Simulation summary

formula, space group, system, experimental value, theory, calculated band gap [eV]
ScInSiGeO7, P1, -, -, GGA-PBEsol, 3.2
tetragonal PbTiO₃, -, -, -, GW (G0W0 from PBE), 3.2
Ag₃AsSe₃, R3c, pressure: 4.5 GPa, -, HSE06@PBE, 1.0
VHfCN, R3m, "-1.5% (0001) biaxial strain, out-of-plane dimension fixed", -, GGA-PBEsol, 0.0
TaVSn₂S₆TeSe, P3m1, (0001)-plane biaxial strain: +1.6%, -, HSEsol, 0.0
YScGaN3, I4mm, on the lattice of YScInN3, -, r²SCAN, 0.9
rutile TiO₂, -, -, band gap 3.0 eV (rutile), HSE, 3.4
Ba2ZnN2, I4/mmm, -, -, GW (G0W0 from PBE), 1.0
TiP₂S₆, Fdd2, -, -, r2SCANh, 2.3
ordered Sc₀.₈Ga₀.₂N, I4/mmm, -, -, HSE06+D3(BJ)-ATM, 1.2
ordered NiGe₀.₂₅Si₀.₇₅, R3, -, -, GGA-PBE, 0.0
NbWCr₂N₂, P4/nmm, "ordering with P4/nmm symmetry, 0% of pairs unlike", -, r²SCAN, 0.0
NaCl-type RbCl, -, -, band gap 8.3 eV, GW (G0W0 from PBE), 7.7
Mo3TlTe3, P63/m, -1.5% biaxial strain in the (10-10) plane, -, HSE, 0.0
GaAlAsSb, R3m, -, -, HSE06@PBE, 0.8
tetragonal CsPbI₃, -, -, -, HSE06+D3(BJ), 2.1
K₂AgVS₄, Fddd, -, -, GGA-PBE, 1.3
Cr3C2, Pnma, -, "band gap 0 eV (metallic, no gap)", DFT-LDA, 0.0
In₂GaAsSb₂, Imm2, +0.75% uniaxial deformation along [010], -, SCAN, 0.0
YSc₂InN₄, I4/mmm, shear strain of +2.25% between the [110] and [001] directions, -, r2SCAN+rVV10, 1.0
ordered In₀.₅Al₀.₅P, R3m, +2.4% uniaxial deformation along [112̄0], "In0.5Al0.5P (zincblende random alloy, F-43m): smallest direct gap 2.6 eV (film, low-temperature optical absorption)", GGA-PBEsol, 1.0
H2CdSnO4, Pm, -, -, HSE06@PBE, 2.8
4H-GaSe, -, (0001)-plane biaxial strain: +1.5%, "GaSe (P63mc): band gap 2.3 eV (film, 3 layers, 77 K, scanning tunnelling spectroscopy)", PBE0@PBE, 1.7
In2GaAs3, P3m1, "+4.5% biaxial strain in the (0001) plane, other dimensions held", -, HSE, 0.3